DFT results

When Ca4NSbBr2 (I-4m2) (at 4 GPa) is calculated with GLLB-SC, the mean electron mass is 0.40 electron masses. We ran DFT-r2SCAN on BaSrTi2O6 (P4/mmm, No. 123) and found that its calculated smallest direct gap is 2.422 eV. Measurements on BaSrTi2O6 (alloy, Pm-3m) find a smallest direct gap of 3.96 eV (film, optical transmittance). When Sr2TaSnO6 (P4/mmm, No. 123) is calculated with DFT-PBE (remark: doubtful: it includes the strain energy of another functional's geometry), the energy of formation is -2.6 eV per atom. When YSc2In2N5 (R3m, No. 160) (-0.75% axial strain in the [11-20] direction) is calculated with DFT-PBEsol (remark: doubtful), the mean electron mass is 0.53 electron masses. We ran DFT-PBE on K2SbNbS6 (P4/m, No. 83) (at a pressure of 6 GPa) and found that its volume is 22 Å³ per atom. When YSc4GaN6 (Cm, No. 8) is calculated with rSCAN, the calculated band gap is 0.7 eV. We ran rSCAN on Li6BSi2 (P-62m, No. 189) (keeping the Ti6BSi2 lattice) and found that its density of states within about 0.2 eV of the Fermi level is 0.440 states/eV per atom. We ran PBE+U on NbFeSb (F-43m, No. 216) and found that its volume is 17 Å³ per atom. We ran PET-OMat-S (machine-learned potential) on Ti3MoAl8 (Imm2, No. 44) (remark: without LO-TO splitting) and found that its top optical phonon is 357 cm⁻¹. We ran DFT-PBE on LaScTiBiO6 (Pm, No. 6) and found that its calculated band gap is 0.0 eV. When Cs3Rb3O2Br2 (Fmmm, No. 69) is calculated with DFT-PBE, the lattice constant a is 11.16 Å, the lattice constant b is 11.48 Å, the lattice constant c is 11.79 Å, the density is 3.721 g/cm³ and the mean distance to the nearest neighbour is 3.081 Å. We ran PBE+U on K2Fe3ZrF12 (R-3m, No. 166) and found that its net moment is 0.2 μB per atom. We ran MACE-MPA-0 (machine-learned potential) on Fe5Mn3 (Im-3m, No. 229) and found that its longitudinal speed of sound in a polycrystal is 5.138 km/s, its transverse speed of sound in a polycrystal is 3.162 km/s and its elastic Debye temperature is 464.3 K. We ran WC on Na2LiGa3S3Se3 (P31m, No. 157) (P31m chemical order, 33% hetero-pairs) (remark: doubtful: it includes the strain energy of another functional's geometry) and found that its energy relative to the P31m order with 67% unlike pairs is -5.263 meV/atom. When W5Mo2 (Fmmm, No. 69) is calculated with SevenNet-0 (machine-learned potential), the shear modulus (Hill average) is 26.19 GPa and the Young's modulus (Hill average) is 76.28 GPa. We ran GW (G0W0@PBEsol) on ScIn2GaO6 (R3, No. 146) and found that its calculated smallest direct gap is 4.017 eV. When CsNbO3 (R3m, No. 160) is calculated with DFT-PBEsol, the calculated smallest direct gap is 3.667 eV. We ran DFT-r2SCAN on NiAs-type MoN and found that its elastic constant C33 is 598.4 GPa, its elastic constant C44 is 94.03 GPa, its Poisson's ratio (Hill average) is 0.334, its longitudinal speed of sound in a polycrystal is 7.701 km/s, its transverse speed of sound in a polycrystal is 3.845 km/s and its elastic Debye temperature is 595.1 K. We ran DFT-PBE on RuCo2Si6 (P-3m1, No. 164) (at a pressure of 20 GPa) and found that its volume is 12 Å³ per atom. We ran DFT (LDA) on AlAsO4 (I-4, No. 82) and found that its volume is 15 Å³ per atom. Experimentally, AlAsO4 (P3121) has a volume of 13.66 Å³/atom (diffraction). When Hf4S7Te (R3m) is calculated with MACE-MPA-0 (machine-learned potential), the energy of formation is -1.5 eV per atom. We ran GFN1-xTB (tight binding) on 27R-SiC (R3m, No. 160) (-1% axial strain in the [1-100] direction) and found that its mean electron mass is 0.57 electron masses. When unstrained SiC (phase not stated) is measured, the electron mass is 0.6 m_e (mean value). We ran PET-OMat-S (machine-learned potential) on Sb3AgSn (Cm, No. 8) and found that its lowest optical phonon at the zone centre (negative if imaginary) is -29.20 cm⁻¹. When double perovskite Y2NiRuO6 is calculated with DFT-r2SCAN, the net moment is 0.0 μB per atom.